{"formula": "ε-Bi2O3", "sg": "Pccn", "xc": "GGA-PBEsol", "hole conductivity effective mass (directional harmonic mean) [m₀]": 0.783}
{"formula": "tetragonal Ca4Zr3O10", "sg": "#139", "xc": "r2SCAN meta-GGA", "hole conductivity effective mass (directional harmonic mean) [m₀]": 1.426}
{"formula": "tetragonal K2LaNb5O15", "sg": "#127", "case": "-2.4% isotropic strain within the (001) plane", "xc": "AM05", "remark": "doubtful", "hole conductivity effective mass (directional harmonic mean) [m₀]": 2.472}
{"formula": "cubic Ca2YSbO6", "sg": "#225", "xc": "GGA-PBEsol", "remark": "doubtful", "hole conductivity effective mass (directional harmonic mean) [m₀]": 1.305}
{"formula": "tetragonal BaCuPS4", "sg": "#82", "xc": "TASK", "remark": "doubtful", "hole conductivity effective mass (directional harmonic mean) [m₀]": 4.699}
{"formula": "tetragonal CsMnSb", "sg": "#129", "xc": "GGA-PBEsol", "hole conductivity effective mass (directional harmonic mean) [m₀]": 0.803, "maximum local spin moment [μ_B]": 3.771, "MAE (positive for easy axis) [meV atom⁻¹]": 0.165, "MAE density (easy axis if positive) [MJ/m³]": 0.830, "orbital magnetic moment μL of the most magnetic species [μ_B]": 0.045, "observed": "ordered moment = 4.31 μB (powder, for Mn, 10 K, neutron diffraction)"}
{"formula": "BaTiO3", "sg": "Amm2", "xc": "WC", "hole conductivity effective mass (directional harmonic mean) [m₀]": 1.164}
{"formula": "cubic Cs2NaCoC6N6", "sg": "#225", "case": "+3.6% isotropic strain within the (001) plane", "xc": "GLLB-SC", "remark": "doubtful", "hole conductivity effective mass (directional harmonic mean) [m₀]": 7.108}